DFT (PBEsol) gives α-Li₃N ((0001) biaxial strain, ε = +0.5%) a volume of 11.0 Å³/atom. Experiment gives unstrained Li3N (P6/mmm) a volume of 11.36 Å³/atom (diffraction). PBE+U predicts that MnNi₂O₄ (Fd-3m) has a volume of 10.6 Å³/atom. PW91 gives Li₂CuAs (Fm-3m) a DOS near E_F (about ±0.2 eV) of 0.308 states/eV per atom and a mean magnitude of the group velocity on the Fermi surface of 5.523 10⁵ m/s. DFT (PBEsol) gives MgZn₅O₆ (P3m1) ((0001) biaxial strain, ε = +2%) a relative change in the (0001) interplanar spacing of -2.177 %. PBE0@PBE predicts that defect chalcopyrite HgGa₂Se₄ (I-4) ((001) biaxial strain, ε = -2%) has a theoretical smallest valence-to-conduction band gap at the same k-point of 2.474 eV. As measured, unstrained HgGa2Se4 (thiogallate, I-4) has a smallest direct gap of 1.95 eV (300 K, optical). DFT-LDA predicts that ordered PbS₀.₇₅Te₀.₂₅ (P-1) has a volume of 27.1 Å³/atom. DFT (PBEsol) predicts that LuNi₂B₂C (I4/mmm) ((110) biaxial strain, ε = +3.6%) has a volume of 10.8 Å³/atom. r2SCAN meta-GGA gives Cs₂VO₃F (Pnma) a magnetic moment per atom of 0.00 Bohr magnetons per atom. DFT (PBEsol) gives TiInN₂ (P4/mmm) a total density of states (TDOS) at E_F of 0.430 states/eV per atom, a mean magnitude of the group velocity on the Fermi surface of 4.482 10⁵ m/s, a Hill-averaged shear modulus G_H of 106.8 GPa, a Young's modulus (Voigt–Reuss–Hill average) of 275.0 GPa, an elastic stiffness coefficient c11 of 413.6 GPa and an elastic stiffness coefficient c12 of 126.4 GPa. rev-vdW-DF2 gives CrFeCl₄ (Cm) ((001) biaxial strain, ε = +2.4%) a volume of 21.7 Å³/atom. DFT-LDA predicts that a freestanding sheet of Cr₃Se₄ (uniaxial ε = -1% along the shortest lattice translation) has a WF of 5.12 eV. DFT (PBE) gives GeTi₂O₆ (C2) a volume of 18.2 Å³/atom. PET-OMAD-S (machine-learned potential) predicts that Mg2CdO3 (C2/m) (+1.5% biaxial strain in the (100) plane, other dimensions held) has a strain energy per atom of 5.006 meV per atom and an average of the two in-plane principal stresses (tension taken as positive) of 4.795 GPa. DFT (PBE) predicts that InHg₃O₂ (Pmma) has a volume of 23.1 Å³/atom. r2SCAN meta-GGA gives HfTiNbN₃ (P-3m1) (uniaxial [0001] strain of -1.5%) a volume of 10.6 Å³/atom. DFT (PBEsol) predicts that KScSn₂O₆ (P4/mmm) (under 4 GPa) has a unit cell dimension a of 3.944 angstrom, a cell parameter along the c axis of 7.974 angstrom, a density of 5.589 g/cm3, an average nearest-neighbor distance of 2.132 angstrom, a shortest O nearest-neighbour distance of 1.986 angstrom and a largest O–ligand distance in the first coordination shell of 2.007 angstrom.